Calculated properties

HSE06 hybrid DFT predicts that InB2P3 (P63/m, no. 176) has a density of states within about 0.4 eV of the Fermi level of 0.129 states/eV per atom.

SOGGA gives AgCuZnGeTe4 (I-4, no. 82) (under biaxial strain of +1% in the (001) plane) a volume of 27.9 Å³ per atom.

r2SCAN meta-GGA gives B2 PdAl (Pm-3m, no. 221) (-0.5% axial strain in the [111] direction) a calculated band gap of 0.00 eV.

DFT (PBEsol) predicts that BaZnSb2 (P4/nmm, no. 129) (under biaxial strain of +0.8% in the (001) plane) has a density of states within about 0.2 eV of the Fermi level of 0.170 states/eV per atom, an energy relative to the unstrained cell of 1.041 meV/atom and a mean in-plane stress, positive in tension of 0.725 GPa.

DFT (PBEsol) predicts that MgLa3N (Pmmm, no. 47) has a density of states within about 0.2 eV of the Fermi level of 1.105 states/eV per atom.

rVV10 gives CO2-III (Cmce, no. 64) a volume of 13.7 Å³ per atom. In the lab, CO2 (Pa-3) shows a volume of 14.82 Å³/atom (150 K, diffraction).

SevenNet-l3i5 (machine-learned potential) predicts that ScAgCd2 (Fm-3m, no. 225) has a lowest optical phonon at the zone centre (negative if imaginary) of 88.35 cm⁻¹.

DFT (PBEsol) gives simple cubic Bi a bulk modulus of 54 GPa. When Bi (R-3m) is measured, the bulk modulus is 31.3 GPa (293 K).

GFN1-xTB (tight binding) predicts that Pb3CdTe4 (R-3m, no. 166) (under biaxial strain of -2.4% in the (0001) plane) has a volume of 29.3 Å³ per atom.

EAM (force field) gives TiMo15 (Pm-3m, no. 221) a volume of 15.7 Å³ per atom.

r2SCAN+D3(BJ) predicts that C12H12S4 (C2/m, no. 12) (under 4.5 GPa pressure) has a volume of 9.2 Å³ per atom.

HSE06 hybrid DFT predicts that MgHgZnSe3 (P63mc, no. 186) (under 6 GPa pressure) has a calculated smallest direct gap of 1.495 eV and a hole mass (harmonic mean over directions) of 0.419 m_e.

r2SCAN meta-GGA predicts that Sc3MoCo4 (P4/mmm, no. 123) has a density of states within about 0.2 eV of the Fermi level of 0.421 states/eV per atom, a spin polarisation near the Fermi level of 52.16 % and a largest spin moment on one atom of 1.534 μB.

r2SCAN meta-GGA predicts that BaIr2Tl5 (Immm, no. 71) has a density of states within about 0.2 eV of the Fermi level of 0.466 states/eV per atom.

PET-OMat-S (machine-learned potential) gives Hf3PdCoAuAl3 (P-6) a shear modulus (Hill average) of 54.62 GPa, a Young's modulus (Hill average) of 144.2 GPa, an elastic constant C11 of 210.9 GPa, an elastic constant C12 of 78.58 GPa, an elastic constant C13 of 119.5 GPa and an elastic constant C33 of 147.8 GPa.

HSE06 hybrid DFT predicts that Ba2GaNbO6 (P4/mmm) (-2.4% uniaxial strain along [100], other dimensions held) (remark: doubtful) has a hole mass (harmonic mean over directions) of 1.441 m_e.